DFT results

| Crystal | Space group | Theory | Remark | Result | experimental value |
|---|---|---|---|---|---|
| orthorhombic PdSe<sub>2</sub> | Pbca | HSE06+D3 | the highest polar mode's | TO phonon frequency at Γ 273 cm-1 | - |
| Bi4Si3O12 | I-43d | r²SCANh | - | lattice parameter a 10.297 angstrom | a = 10.27 Å (eulytite) |
| Ba1 Cu1 F1 Se1 | P4/nmm | BEEF-vdW | - | E<sub>f</sub> -2.1 eV atom⁻¹ | - |
| Co1 Ga3 | P4<sub>2</sub>/mnm | OFR2 | - | E<sub>f</sub> -0.2 eV atom⁻¹ | formation enthalpy -117.6 kJ/mol (powder, 298 K, direct synthesis calorimetry) |